First-principles data

MgBeSn<sub>2</sub>P<sub>2</sub>As<sub>2</sub> (space group P1, #1), (001)-plane biaxial strain: +3% by HSE06 => theoretical smallest direct gap 1.335 eV, energy relative to the unstrained cell 12.34 meV/atom, mean in-plane stress, positive in tension 2.717 GPa
LaSH (space group P63/mmc) by LDA+U+SOC => theoretical smallest direct gap 2.029 eV
grumiplucite (HgBi<sub>2</sub>S<sub>4</sub>) by r2SCAN => theoretical smallest direct gap 1.498 eV; vs expt.: band gap = 1.41 eV (powder, diffuse reflectance)
rhombohedral Al<sub>4</sub>C<sub>3</sub>, (11-20)-plane biaxial strain: -1.5% by PBEsol+D3 => theoretical smallest direct gap 1.838 eV
strontium magnesium nitride SrMg<sub>2</sub>N<sub>2</sub> (space group P-3m1, #164) by HSE06 => theoretical smallest direct gap 2.878 eV
GaBNP (space group P3m1, #156), P = 4 GPa by MN12-SX => theoretical smallest direct gap 1.349 eV
InGa4Sb5 (space group R3m), at 3 GPa by HSE12s => theoretical smallest direct gap 0.815 eV
magnesium zinc telluride MgZn<sub>2</sub>Te<sub>3</sub> (space group P-4m2, #115) by evGW0@PBEsol => theoretical smallest direct gap 2.640 eV
Sn<sub>5</sub>SSe<sub>2</sub>Te<sub>2</sub> (space group R3m, #160), in the unit cell of Pb<sub>5</sub>SSe<sub>2</sub>Te<sub>2</sub> by HSE06 => theoretical smallest direct gap 0.547 eV
BeIn<sub>2</sub>SiN<sub>4</sub> (space group I-42m, #121) by HSE06 => theoretical smallest direct gap 2.526 eV
BiSbGeO5 (space group Cm), +2.4% uniaxial strain along [001], other dimensions held by HSE06 => theoretical smallest direct gap 3.529 eV, energy relative to the unstrained cell 3.073 meV/atom, uniaxial stress, positive in tension 2.759 GPa
Cs2Al2As2S (space group C2/m) by TM => theoretical smallest direct gap 1.812 eV
half-Heusler YNiBi, P = 4 GPa by HSE06 (remark: doubtful: the run may have ended in a false, metastable or unconverged electronic or spin state) => theoretical smallest direct gap 1.489 eV
CdHg2Zn2Se5 (space group Imm2) by r2SCAN0 => theoretical smallest direct gap 1.696 eV
cadmium indium gallium oxide Cd<sub>2</sub>InGa<sub>3</sub>O<sub>8</sub> (space group R-3m, #166), in the unit cell of Zn<sub>2</sub>InGa<sub>3</sub>O<sub>8</sub> by DSH => theoretical smallest direct gap 4.832 eV
Pb<sub>2</sub>Sb<sub>2</sub>O<sub>7</sub> (space group C2/m, #12) by Hartree-Fock => theoretical smallest direct gap 10.10 eV